Computed values

Experiment gives unstrained Mg (hcp, P63/mmc) a highest zone-centre phonon of 7.23 THz (290 K, Γ3+ mode, from force-constant fit to measured phonon data). Within EAM (force field), hcp Mg (ε_biax = -2% in the (0001) plane) (remark: without LO-TO splitting) is found to have a top zone-centre optical mode of 324 cm-1.
Within PET-MAD-S 1.6 (machine-learned potential), Ti2NbVSi4 in Pmmm (remark: without LO-TO splitting) is found to have a top zone-centre optical mode of 421 cm-1.
BaPd₂P₂ in P4/mmm, no. 123 was studied in CHGNet 0.3.0 (machine-learned potential) (remark: without LO-TO splitting), where its top zone-centre optical mode equals 297 cm-1.
PbHfO₂S in P4/mmm, no. 123 was studied in DFT-PBEsol (remark: without LO-TO splitting), where its top zone-centre optical mode equals 455 cm-1.
Measurements on GaAs (P63mc) find a highest zone-centre phonon of 267 cm⁻¹ (nanostructure, Raman scattering at room temperature). Within DFT-PBEsol, wurtzite GaAs ([1-100] axis strained uniaxially by -0.8%) (remark: without LO-TO splitting) is found to have a top zone-centre optical mode of 270 cm-1.
RbSn₂AsBr₂ in P-6m2, no. 187 was studied in rev-vdW-DF2 (remark: without LO-TO splitting), where its top zone-centre optical mode equals 156 cm-1.
BaCaTi2O6 in Amm2 was studied in DFT-PBE (remark: without LO-TO splitting), where its top zone-centre optical mode equals 725 cm-1.
Bi₄PO₄I in C2/m, no. 12 was studied in SevenNet-l3i5 (machine-learned potential) (remark: without LO-TO splitting), where its top zone-centre optical mode equals 446 cm-1.
KSbO₂ in R-3m, no. 166 was studied in DFT-PBE (remark: without LO-TO splitting), where its top zone-centre optical mode equals 379 cm-1.
CSi₃ in P-4m2, no. 115 was studied in GFN1-xTB (tight binding) (remark: without LO-TO splitting), where its top zone-centre optical mode equals 523 cm-1.
ScAlO₃ in R3m, no. 160 was studied in DFT-PBE (remark: without LO-TO splitting), where its top zone-centre optical mode equals 652 cm-1.
In experiments on ScN (Fm-3m), the highest zone-centre phonon is 340.7 cm⁻¹ (film, spectroscopic ellipsometry). B1 ScN was studied in DFT-PBEsol (remark: without LO-TO splitting), where its top zone-centre optical mode equals 306 cm-1.
Within revPBE, NaRhO₂ in Fd-3m, no. 227 (remark: without LO-TO splitting) is found to have a top zone-centre optical mode of 499 cm-1.
Within DFT-PBEsol, Pb2ZrHfO6 in P4mm (remark: without LO-TO splitting) is found to have a top zone-centre optical mode of 744 cm-1.
When unstrained NiS (R3m) is measured, the highest zone-centre phonon is 370 cm⁻¹ (Raman). Within DFT-PBEsol, alpha-NiS in P6₃/mmc, no. 194 (ε_biax = -1% in the (0001) plane) (remark: without LO-TO splitting) is found to have a top zone-centre optical mode of 295 cm-1.
Within AM05, AlPO4 in I-4 (-1.2% uniaxial strain along [110]) (remark: without LO-TO splitting) is found to have a top zone-centre optical mode of 1056 cm-1.
Experiment gives unstrained InP (zinc blende (B3), F-43m) a highest zone-centre phonon of 306.9 cm⁻¹ (confocal micro-Raman). Within rVV10, InP ([110] axis strained uniaxially by -2.25%) (remark: without LO-TO splitting) is found to have a top zone-centre optical mode of 292 cm-1.
Sr₆N₂BiSb in Fm-3m, no. 225 was studied in DFT-PBE (remark: without LO-TO splitting), where its top zone-centre optical mode equals 367 cm-1.
Within PBE+D3(BJ), ordered W₀.₅Mo₀.₅S₂ in P-6m2, no. 187 (ε_biax = -1.5% in the (0001) plane) (remark: without LO-TO splitting) is found to have a top zone-centre optical mode of 473 cm-1.
As measured, unstrained Ge (4-layer polytype, P63/mmc) has a highest zone-centre phonon of 299 cm⁻¹ (powder, Raman). Within Tersoff (force field), hexagonal-diamond Ge in P6₃/mmc, no. 194 ([11-20] axis strained uniaxially by +0.8%) (remark: without LO-TO splitting) is found to have a top zone-centre optical mode of 329 cm-1.
BaSr₂O₃ in P-3m1, no. 164 ([0001] axis strained uniaxially by -2%) was studied in RPBE (remark: without LO-TO splitting), where its top zone-centre optical mode equals 411 cm-1.
Within DFT-PBEsol, MoSiC₂ in P6₃mc, no. 186 (remark: without LO-TO splitting) is found to have a top zone-centre optical mode of 777 cm-1.
In experiments on unstrained Cu3TeS3Cl (R3m), the highest zone-centre phonon is 359 cm⁻¹ (powder, Raman). Within DFT-PBEsol, Cu₃TeS₃Cl in R3m, no. 160 (ε_biax = +3% in the (0001) plane) (remark: without LO-TO splitting) is found to have a top zone-centre optical mode of 326 cm-1.
LiLaV₂O₇ in I-4m2, no. 119 was studied in PET-OMat-S (machine-learned potential) (remark: without LO-TO splitting), where its top zone-centre optical mode equals 946 cm-1.